First-principles data

potassium silver iron oxide KAgFe2O4 in P-3m1, trigonal, temperature: 300
functional: Boltzmann equation in PET-OMat, on a structure that the potential relaxed and DFT didn't
average κL at room temperature (MLIP, BTE): 9.42 W/(m K)
largest eigenvalue of the κl tensor at room temperature (MLIP + BTE): 11.30 W/(m K)
phonon thermal conductivity κph in the direction where it is lowest, from the Boltzmann equation with an ML potential at room temperature: 5.65 W/(m K)
lattice thermal conductivity anisotropy ratio κ_max/κ_min at room temperature (BTE, machine-learned potential): 2.00
directionally averaged lattice thermal conductivity κL of the isotopically pure crystal at room temperature from the phonon BTE with an ML potential: 9.54 W/(m K)
average phonon linewidth-to-frequency ratio at room temperature from the Boltzmann transport equation with a machine-learned interatomic potential: 2.71 %

ordered Hg0.5Cd0.5S in I-42d, tetragonal, temperature: 300, grain: 50
functional: Boltzmann equation in PET-MAD, on a structure that the potential relaxed and DFT didn't
average κL at room temperature (MLIP, BTE): 0.65 W/(m K)
largest eigenvalue of the κl tensor at room temperature (MLIP + BTE): 0.71 W/(m K)
phonon thermal conductivity κph in the direction where it is lowest, from the Boltzmann equation with an ML potential at room temperature: 0.62 W/(m K)
lattice thermal conductivity anisotropy ratio κ_max/κ_min at room temperature (BTE, machine-learned potential): 1.15
directionally averaged lattice thermal conductivity κL of the isotopically pure crystal at room temperature from the phonon BTE with an ML potential: 0.66 W/(m K)
average phonon linewidth-to-frequency ratio at room temperature from the Boltzmann transport equation with a machine-learned interatomic potential: 6.77 %

yttrium silver telluride YAgTe2 in P3m1, trigonal, temperature: 300
functional: Boltzmann equation in PET-MAD, on a structure that the potential relaxed and DFT didn't
average κL at room temperature (MLIP, BTE): 1.04 W/(m K)
largest eigenvalue of the κl tensor at room temperature (MLIP + BTE): 1.23 W/(m K)
phonon thermal conductivity κph in the direction where it is lowest, from the Boltzmann equation with an ML potential at room temperature: 0.65 W/(m K)
lattice thermal conductivity anisotropy ratio κ_max/κ_min at room temperature (BTE, machine-learned potential): 1.90
directionally averaged lattice thermal conductivity κL of the isotopically pure crystal at room temperature from the phonon BTE with an ML potential: 1.04 W/(m K)
average phonon linewidth-to-frequency ratio at room temperature from the Boltzmann transport equation with a machine-learned interatomic potential: 5.01 %

barium mercury arsenide BaHg2As2 in I41/amd, tetragonal, temperature: 300
functional: Boltzmann equation in PET-MAD, on a structure that the potential relaxed and DFT didn't
average κL at room temperature (MLIP, BTE): 1.82 W/(m K)
largest eigenvalue of the κl tensor at room temperature (MLIP + BTE): 2.22 W/(m K)
phonon thermal conductivity κph in the direction where it is lowest, from the Boltzmann equation with an ML potential at room temperature: 1.01 W/(m K)
lattice thermal conductivity anisotropy ratio κ_max/κ_min at room temperature (BTE, machine-learned potential): 2.20
directionally averaged lattice thermal conductivity κL of the isotopically pure crystal at room temperature from the phonon BTE with an ML potential: 1.84 W/(m K)
average phonon linewidth-to-frequency ratio at room temperature from the Boltzmann transport equation with a machine-learned interatomic potential: 2.16 %

yttrium aluminum oxide Y4Al2O9 in P21/c, monoclinic, temperature: 300
functional: Boltzmann equation in PET-MAD, on a structure that the potential relaxed and DFT didn't
average κL at room temperature (MLIP, BTE): 2.35 W/(m K)
largest eigenvalue of the κl tensor at room temperature (MLIP + BTE): 2.91 W/(m K)
phonon thermal conductivity κph in the direction where it is lowest, from the Boltzmann equation with an ML potential at room temperature: 2.03 W/(m K)
lattice thermal conductivity anisotropy ratio κ_max/κ_min at room temperature (BTE, machine-learned potential): 1.44
directionally averaged lattice thermal conductivity κL of the isotopically pure crystal at room temperature from the phonon BTE with an ML potential: 2.35 W/(m K)
average phonon linewidth-to-frequency ratio at room temperature from the Boltzmann transport equation with a machine-learned interatomic potential: 2.74 %

indium oxide In14O15 in Cm, monoclinic, temperature: 300
functional: Boltzmann equation in PET-MAD, on a structure that the potential relaxed and DFT didn't
average κL at room temperature (MLIP, BTE): 3.09 W/(m K)
largest eigenvalue of the κl tensor at room temperature (MLIP + BTE): 4.29 W/(m K)
phonon thermal conductivity κph in the direction where it is lowest, from the Boltzmann equation with an ML potential at room temperature: 1.37 W/(m K)
lattice thermal conductivity anisotropy ratio κ_max/κ_min at room temperature (BTE, machine-learned potential): 3.14
directionally averaged lattice thermal conductivity κL of the isotopically pure crystal at room temperature from the phonon BTE with an ML potential: 3.09 W/(m K)
average phonon linewidth-to-frequency ratio at room temperature from the Boltzmann transport equation with a machine-learned interatomic potential: 5.69 %

cesium indium telluride CsIn5Te8 in I-4m2, tetragonal, temperature: 300
functional: Boltzmann equation in PET-MAD, on a structure that the potential relaxed and DFT didn't
average κL at room temperature (MLIP, BTE): 0.59 W/(m K)
largest eigenvalue of the κl tensor at room temperature (MLIP + BTE): 0.72 W/(m K)
phonon thermal conductivity κph in the direction where it is lowest, from the Boltzmann equation with an ML potential at room temperature: 0.52 W/(m K)
lattice thermal conductivity anisotropy ratio κ_max/κ_min at room temperature (BTE, machine-learned potential): 1.38
directionally averaged lattice thermal conductivity κL of the isotopically pure crystal at room temperature from the phonon BTE with an ML potential: 0.59 W/(m K)
average phonon linewidth-to-frequency ratio at room temperature from the Boltzmann transport equation with a machine-learned interatomic potential: 2.02 %

CsCuHgSiTe4 in P31, trigonal, temperature: 300
functional: Boltzmann equation in PET-MAD, on a structure that the potential relaxed and DFT didn't
average κL at room temperature (MLIP, BTE): 0.35 W/(m K)
largest eigenvalue of the κl tensor at room temperature (MLIP + BTE): 0.39 W/(m K)
phonon thermal conductivity κph in the direction where it is lowest, from the Boltzmann equation with an ML potential at room temperature: 0.33 W/(m K)
lattice thermal conductivity anisotropy ratio κ_max/κ_min at room temperature (BTE, machine-learned potential): 1.16
directionally averaged lattice thermal conductivity κL of the isotopically pure crystal at room temperature from the phonon BTE with an ML potential: 0.35 W/(m K)
average phonon linewidth-to-frequency ratio at room temperature from the Boltzmann transport equation with a machine-learned interatomic potential: 7.19 %

IrPS in P213, cubic, temperature: 300
functional: Boltzmann equation in PET-MAD, on a structure that the potential relaxed and DFT didn't
average κL at room temperature (MLIP, BTE): 53.28 W/(m K)
largest eigenvalue of the κl tensor at room temperature (MLIP + BTE): 53.28 W/(m K)
phonon thermal conductivity κph in the direction where it is lowest, from the Boltzmann equation with an ML potential at room temperature: 53.28 W/(m K)
lattice thermal conductivity anisotropy ratio κ_max/κ_min at room temperature (BTE, machine-learned potential): 1.00
directionally averaged lattice thermal conductivity κL of the isotopically pure crystal at room temperature from the phonon BTE with an ML potential: 54.11 W/(m K)
average phonon linewidth-to-frequency ratio at room temperature from the Boltzmann transport equation with a machine-learned interatomic potential: 0.26 %

PbMoO4 in I41/a, temperature: 300
functional: Boltzmann equation in PET-MAD, on a structure that the potential relaxed and DFT didn't
average κL at room temperature (MLIP, BTE): 1.34 W/(m K)
largest eigenvalue of the κl tensor at room temperature (MLIP + BTE): 1.43 W/(m K)
phonon thermal conductivity κph in the direction where it is lowest, from the Boltzmann equation with an ML potential at room temperature: 1.17 W/(m K)
lattice thermal conductivity anisotropy ratio κ_max/κ_min at room temperature (BTE, machine-learned potential): 1.22
directionally averaged lattice thermal conductivity κL of the isotopically pure crystal at room temperature from the phonon BTE with an ML potential: 1.35 W/(m K)
average phonon linewidth-to-frequency ratio at room temperature from the Boltzmann transport equation with a machine-learned interatomic potential: 5.13 %
experimental value: thermal conductivity 1.5 W/(m K) (same along a and c)

zircon-type YVO4, temperature: 300
functional: Boltzmann equation in PET-MAD, on a structure that the potential relaxed and DFT didn't
average κL at room temperature (MLIP, BTE): 9.20 W/(m K)
largest eigenvalue of the κl tensor at room temperature (MLIP + BTE): 12.95 W/(m K)
phonon thermal conductivity κph in the direction where it is lowest, from the Boltzmann equation with an ML potential at room temperature: 7.32 W/(m K)
lattice thermal conductivity anisotropy ratio κ_max/κ_min at room temperature (BTE, machine-learned potential): 1.77
directionally averaged lattice thermal conductivity κL of the isotopically pure crystal at room temperature from the phonon BTE with an ML potential: 9.22 W/(m K)
average phonon linewidth-to-frequency ratio at room temperature from the Boltzmann transport equation with a machine-learned interatomic potential: 1.81 %
experimental value: thermal conductivity 12.1 W/(m K) (along c, 295 K, quasi-one-dimensional flash method)

Ca3VO4 in Pm-3m, temperature: 300
functional: Boltzmann equation in PET-OMat, on a structure that the potential relaxed and DFT didn't
average κL at room temperature (MLIP, BTE): 11.05 W/(m K)
largest eigenvalue of the κl tensor at room temperature (MLIP + BTE): 11.05 W/(m K)
phonon thermal conductivity κph in the direction where it is lowest, from the Boltzmann equation with an ML potential at room temperature: 11.05 W/(m K)
lattice thermal conductivity anisotropy ratio κ_max/κ_min at room temperature (BTE, machine-learned potential): 1.00
directionally averaged lattice thermal conductivity κL of the isotopically pure crystal at room temperature from the phonon BTE with an ML potential: 11.12 W/(m K)
average phonon linewidth-to-frequency ratio at room temperature from the Boltzmann transport equation with a machine-learned interatomic potential: 3.34 %

copper palladium oxide Cu2Pd3O5 in Cccm, orthorhombic, temperature: 300
functional: Boltzmann equation in PET-MAD, on a structure that the potential relaxed and DFT didn't
average κL at room temperature (MLIP, BTE): 30.08 W/(m K)
largest eigenvalue of the κl tensor at room temperature (MLIP + BTE): 33.78 W/(m K)
phonon thermal conductivity κph in the direction where it is lowest, from the Boltzmann equation with an ML potential at room temperature: 24.44 W/(m K)
lattice thermal conductivity anisotropy ratio κ_max/κ_min at room temperature (BTE, machine-learned potential): 1.38
directionally averaged lattice thermal conductivity κL of the isotopically pure crystal at room temperature from the phonon BTE with an ML potential: 31.42 W/(m K)
average phonon linewidth-to-frequency ratio at room temperature from the Boltzmann transport equation with a machine-learned interatomic potential: 0.86 %

mercury indium telluride HgIn2Te4 in P-42c, tetragonal, temperature: 300
functional: Boltzmann equation in PET-MAD, on a structure that the potential relaxed and DFT didn't
average κL at room temperature (MLIP, BTE): 1.81 W/(m K)
largest eigenvalue of the κl tensor at room temperature (MLIP + BTE): 1.82 W/(m K)
phonon thermal conductivity κph in the direction where it is lowest, from the Boltzmann equation with an ML potential at room temperature: 1.78 W/(m K)
lattice thermal conductivity anisotropy ratio κ_max/κ_min at room temperature (BTE, machine-learned potential): 1.02
directionally averaged lattice thermal conductivity κL of the isotopically pure crystal at room temperature from the phonon BTE with an ML potential: 1.82 W/(m K)
average phonon linewidth-to-frequency ratio at room temperature from the Boltzmann transport equation with a machine-learned interatomic potential: 1.42 %

zinc iron oxide ZnFe2O3 in I-4m2, tetragonal, temperature: 300
functional: Boltzmann equation in PET-OMat, on a structure that the potential relaxed and DFT didn't
average κL at room temperature (MLIP, BTE): 16.47 W/(m K)
largest eigenvalue of the κl tensor at room temperature (MLIP + BTE): 20.75 W/(m K)
phonon thermal conductivity κph in the direction where it is lowest, from the Boltzmann equation with an ML potential at room temperature: 7.90 W/(m K)
lattice thermal conductivity anisotropy ratio κ_max/κ_min at room temperature (BTE, machine-learned potential): 2.63
directionally averaged lattice thermal conductivity κL of the isotopically pure crystal at room temperature from the phonon BTE with an ML potential: 16.73 W/(m K)
average phonon linewidth-to-frequency ratio at room temperature from the Boltzmann transport equation with a machine-learned interatomic potential: 1.77 %

Sr2GeO4 in P21/c, monoclinic, temperature: 300
functional: Boltzmann equation in PET-MAD, on a structure that the potential relaxed and DFT didn't
average κL at room temperature (MLIP, BTE): 2.01 W/(m K)
largest eigenvalue of the κl tensor at room temperature (MLIP + BTE): 2.56 W/(m K)
phonon thermal conductivity κph in the direction where it is lowest, from the Boltzmann equation with an ML potential at room temperature: 1.58 W/(m K)
lattice thermal conductivity anisotropy ratio κ_max/κ_min at room temperature (BTE, machine-learned potential): 1.62
directionally averaged lattice thermal conductivity κL of the isotopically pure crystal at room temperature from the phonon BTE with an ML potential: 2.02 W/(m K)
average phonon linewidth-to-frequency ratio at room temperature from the Boltzmann transport equation with a machine-learned interatomic potential: 3.20 %

LiAgSn2Si3As6 in I222, temperature: 300
functional: Boltzmann equation in PET-MAD, on a structure that the potential relaxed and DFT didn't
average κL at room temperature (MLIP, BTE): 1.44 W/(m K)
largest eigenvalue of the κl tensor at room temperature (MLIP + BTE): 1.57 W/(m K)
phonon thermal conductivity κph in the direction where it is lowest, from the Boltzmann equation with an ML potential at room temperature: 1.27 W/(m K)
lattice thermal conductivity anisotropy ratio κ_max/κ_min at room temperature (BTE, machine-learned potential): 1.24
directionally averaged lattice thermal conductivity κL of the isotopically pure crystal at room temperature from the phonon BTE with an ML potential: 1.46 W/(m K)
average phonon linewidth-to-frequency ratio at room temperature from the Boltzmann transport equation with a machine-learned interatomic potential: 1.59 %

mercury beryllium iodide HgBe4I10 in P1, triclinic, temperature: 300
functional: Boltzmann equation in PET-MAD, on a structure that the potential relaxed and DFT didn't
average κL at room temperature (MLIP, BTE): 0.23 W/(m K)
largest eigenvalue of the κl tensor at room temperature (MLIP + BTE): 0.30 W/(m K)
phonon thermal conductivity κph in the direction where it is lowest, from the Boltzmann equation with an ML potential at room temperature: 0.16 W/(m K)
lattice thermal conductivity anisotropy ratio κ_max/κ_min at room temperature (BTE, machine-learned potential): 1.92
directionally averaged lattice thermal conductivity κL of the isotopically pure crystal at room temperature from the phonon BTE with an ML potential: 0.23 W/(m K)
average phonon linewidth-to-frequency ratio at room temperature from the Boltzmann transport equation with a machine-learned interatomic potential: 4.80 %

Cs7TlBaPb7O12 in R3, rhombohedral, temperature: 300
functional: Boltzmann equation in PET-MAD, on a structure that the potential relaxed and DFT didn't
average κL at room temperature (MLIP, BTE): 0.80 W/(m K)
largest eigenvalue of the κl tensor at room temperature (MLIP + BTE): 0.81 W/(m K)
phonon thermal conductivity κph in the direction where it is lowest, from the Boltzmann equation with an ML potential at room temperature: 0.79 W/(m K)
lattice thermal conductivity anisotropy ratio κ_max/κ_min at room temperature (BTE, machine-learned potential): 1.02
directionally averaged lattice thermal conductivity κL of the isotopically pure crystal at room temperature from the phonon BTE with an ML potential: 0.80 W/(m K)
average phonon linewidth-to-frequency ratio at room temperature from the Boltzmann transport equation with a machine-learned interatomic potential: 5.77 %

indium gallium nitride InGa5N6 in Cm, monoclinic, temperature: 300
functional: Boltzmann equation in PET-MAD, on a structure that the potential relaxed and DFT didn't
average κL at room temperature (MLIP, BTE): 86.37 W/(m K)
largest eigenvalue of the κl tensor at room temperature (MLIP + BTE): 102.12 W/(m K)
phonon thermal conductivity κph in the direction where it is lowest, from the Boltzmann equation with an ML potential at room temperature: 63.73 W/(m K)
lattice thermal conductivity anisotropy ratio κ_max/κ_min at room temperature (BTE, machine-learned potential): 1.60
directionally averaged lattice thermal conductivity κL of the isotopically pure crystal at room temperature from the phonon BTE with an ML potential: 99.32 W/(m K)
average phonon linewidth-to-frequency ratio at room temperature from the Boltzmann transport equation with a machine-learned interatomic potential: 0.23 %

manganese platinum oxide MnPtO4 in P2/m, monoclinic, temperature: 300
functional: Boltzmann equation in PET-OMat, on a structure that the potential relaxed and DFT didn't
average κL at room temperature (MLIP, BTE): 12.17 W/(m K)
largest eigenvalue of the κl tensor at room temperature (MLIP + BTE): 21.69 W/(m K)
phonon thermal conductivity κph in the direction where it is lowest, from the Boltzmann equation with an ML potential at room temperature: 5.96 W/(m K)
lattice thermal conductivity anisotropy ratio κ_max/κ_min at room temperature (BTE, machine-learned potential): 3.64
directionally averaged lattice thermal conductivity κL of the isotopically pure crystal at room temperature from the phonon BTE with an ML potential: 12.21 W/(m K)
average phonon linewidth-to-frequency ratio at room temperature from the Boltzmann transport equation with a machine-learned interatomic potential: 2.29 %

mercury gallium oxide HgGa2O4 in Fd-3m, cubic, temperature: 300
functional: Boltzmann equation in PET-MAD, on a structure that the potential relaxed and DFT didn't
average κL at room temperature (MLIP, BTE): 2.87 W/(m K)
largest eigenvalue of the κl tensor at room temperature (MLIP + BTE): 2.87 W/(m K)
phonon thermal conductivity κph in the direction where it is lowest, from the Boltzmann equation with an ML potential at room temperature: 2.87 W/(m K)
lattice thermal conductivity anisotropy ratio κ_max/κ_min at room temperature (BTE, machine-learned potential): 1.00
directionally averaged lattice thermal conductivity κL of the isotopically pure crystal at room temperature from the phonon BTE with an ML potential: 2.88 W/(m K)
average phonon linewidth-to-frequency ratio at room temperature from the Boltzmann transport equation with a machine-learned interatomic potential: 3.50 %

Au7Ga3Rh3IrO14 in P63, temperature: 300, grain: 50
functional: Boltzmann equation in PET-MAD, on a structure that the potential relaxed and DFT didn't
average κL at room temperature (MLIP, BTE): 15.85 W/(m K)
largest eigenvalue of the κl tensor at room temperature (MLIP + BTE): 18.78 W/(m K)
phonon thermal conductivity κph in the direction where it is lowest, from the Boltzmann equation with an ML potential at room temperature: 14.39 W/(m K)
lattice thermal conductivity anisotropy ratio κ_max/κ_min at room temperature (BTE, machine-learned potential): 1.30
directionally averaged lattice thermal conductivity κL of the isotopically pure crystal at room temperature from the phonon BTE with an ML potential: 16.33 W/(m K)
average phonon linewidth-to-frequency ratio at room temperature from the Boltzmann transport equation with a machine-learned interatomic potential: 1.05 %

silver indium telluride AgIn3Te5 in R3, rhombohedral, temperature: 300
functional: Boltzmann equation in PET-MAD, on a structure that the potential relaxed and DFT didn't
average κL at room temperature (MLIP, BTE): 0.33 W/(m K)
largest eigenvalue of the κl tensor at room temperature (MLIP + BTE): 0.39 W/(m K)
phonon thermal conductivity κph in the direction where it is lowest, from the Boltzmann equation with an ML potential at room temperature: 0.30 W/(m K)
lattice thermal conductivity anisotropy ratio κ_max/κ_min at room temperature (BTE, machine-learned potential): 1.28
directionally averaged lattice thermal conductivity κL of the isotopically pure crystal at room temperature from the phonon BTE with an ML potential: 0.33 W/(m K)
average phonon linewidth-to-frequency ratio at room temperature from the Boltzmann transport equation with a machine-learned interatomic potential: 3.47 %